Simulation summary

r2SCAN run on SrCuMnGe2 (I-4m2), +2% uniaxial strain along [001] finished: total magnetic moment per atom = 0.80 Bohr magnetons per atom
HSE06+D3(BJ) run on Mo4ReS9Te (Cm) (remark: doubtful: the cells may be in different spin or electronic states, so their differences needn't come from the stated change) finished: largest local spin magnetic moment μ_spin = 0.766 Bohr magnetons
PET-OMat-S (machine-learned potential) run on Mn4FePtNi4 (P4mm), +1.6% biaxial strain in the (001) plane (remark: doubtful: it relaxed to a cell whose proportions differ from the given one's by over 8%) finished: energy difference ΔE with respect to the unstrained lattice = 0.322 meV per atom, direction-averaged in-plane stress σ_ip (positive for tension) = 0.323 GPa
rev-vdW-DF2 run on PbC2O4 (C2/c), -0.8% biaxial strain in the (010) plane finished: volume per atom = 13.2 Å3/atom
r2SCAN run on WPtS3Se (P3m1) finished: D(E) averaged from about 0.2 eV below to about 0.2 eV above E_F = 0.150 states/eV per atom
MS-PBEl run on V3Pb (Cmcm) finished: D(E) averaged from about 0.2 eV below to about 0.2 eV above E_F = 0.741 states/eV per atom
PBEsol run on magnesium metagermanate ilmenite, -1% uniaxial strain along [0001] finished: computed energy band gap = 3.93 eV; vs experimental value: unstrained MgGeO3 (Pbca): optical gap = 5.68 eV (polycrystal, 295 K, diffuse reflectance)
MACE-MPA-0 (machine-learned potential) run on TiV2AlC2 (P63/mmc) finished: volume per atom = 11.3 Å3/atom
PBEsol run on BaHfN2 (P4/nmm) finished: Hill shear modulus = 43.06 GPa, VRH Young's modulus = 114.8 GPa, C11 = 176.2 GPa, C12 = 128.0 GPa, C13 = 78.34 GPa
mBEEF run on bismuth selenoiodide (P2_1/m), +1% biaxial strain in the (100) plane, other dimensions held finished: electron effective mass m* = 0.29 m_e
GFN1-xTB (tight binding) run on anatase titania, +0.75% shear strain between [001] and [110] finished: energy difference ΔE with respect to the unstrained lattice = 0.066 meV per atom, shearing stress = 0.310 GPa
PBEsol run on VIr4Pd3 (I4/mmm) finished: ΔH_f = -0.10 eV atom⁻¹
HSE06 run on Ca4SbBr5 (C2/m) finished: computed E_g^dir = 2.193 eV, harmonic mean of the directional hole effective masses = 0.561 m_e
LDA run on TiMn2In (P4/mmm) (remark: doubtful) finished: total magnetic moment per atom = 0.76 Bohr magnetons per atom
PET-OMAD-S (machine-learned potential) run on ZrTa2C3 (Immm) finished: ΔH_f = -0.82 eV atom⁻¹
MACE-MPA-0 (machine-learned potential) run on K2CdTiO4 (I-4) (remark: doubtful: it relaxed to a cell whose proportions differ from the given one's by over 8%) finished: C44 = 24.16 GPa, ν_H = 0.359, longitudinal wave speed c_L in a polycrystal = 4.091 km s⁻¹, v_t (polycrystal) = 1.917 km s⁻¹, elastic Debye temperature θ_D = 242.5 K
PBEsol run on Li2Ga2O3Te (C2) finished: volume per atom = 17.1 Å3/atom
PET-OMat-S (machine-learned potential) run on Rb2KNaCu2P2 (Pm) (remark: without LO-TO splitting) finished: ω_max(Γ) = 338 cm⁻¹
r2SCAN+rVV10 run on filled skutterudite CeRu4Sb12 finished: ΔH_f = -0.39 eV atom⁻¹
PBEsol run on ZrRhPdPt (Pmmm) finished: volume per atom = 15.4 Å3/atom
rVV10 run on carbon dioxide-III (Cmce), at 4 GPa finished: volume per atom = 11.4 Å3/atom; vs experimental value: CO2 (Pa-3) at ambient pressure: volume = 14.82 Å³/atom (150 K, diffraction)
r2SCAN run on Mo3PtS4Te4 (R3m) finished: computed energy band gap = 0.00 eV
r2SCAN run on Fe3Co2Zn3 (R3m), at 3 GPa finished: D(E) averaged from about 0.2 eV below to about 0.2 eV above E_F = 0.752 states/eV per atom, spin polarization ratio near the Fermi energy = -57.87 %, largest local spin magnetic moment μ_spin = 2.743 Bohr magnetons
PET-OMAD-S (machine-learned potential) run on silicon dioxide (Ia-3d), +1.5% biaxial strain in the (111) plane finished: volume per atom = 17.7 Å3/atom; vs experimental value: unstrained SiO2 (P3221): volume = 12.54 Å³/atom (diffraction)
r2SCAN run on fergusonite YNbO4 (C2/c) finished: computed E_g^dir = 4.311 eV; vs experimental value: band gap = 4.56 eV (monoclinic fergusonite, powder, 300 K, diffuse reflectance)
PET-OMat-S (machine-learned potential) run on Mn3FeAl4 (P4/mmm) (remark: doubtful: it relaxed to a cell whose proportions differ from the given one's by over 8%; without LO-TO splitting) finished: ω_max(Γ) = 343 cm⁻¹
rVV10 run on C6H8Al2O4 (P-1), -1% uniaxial strain along [001] finished: longest H–X distance (X = first-shell neighbor) = 1.097 Å, average lateral strain = 0.342 %
LDA run on KHCl2 (I4/mcm) (remark: doubtful) finished: harmonic mean of the directional hole effective masses = 1.271 m_e
PBEsol run on KAuCdS2 (P2/c) finished: electron effective mass m* = 0.40 m_e
HSE06 run on MgLa2HfO6 (R-3) (remark: doubtful) finished: electron effective mass m* = 1.51 m_e
PBEsol run on Hf5N4 (I4/m) (remark: doubtful: the k-mesh, or the interpolation on it, may be too coarse) finished: D(E) averaged from about 0.2 eV below to about 0.2 eV above E_F = 0.436 states/eV per atom
PBEsol run on TiBi2FeO6 (R-3), +3% biaxial strain in the (0001) plane finished: largest local spin magnetic moment μ_spin = 3.576 Bohr magnetons, energy difference ΔE with respect to the unstrained lattice = 17.14 meV per atom, direction-averaged in-plane stress σ_ip (positive for tension) = 7.986 GPa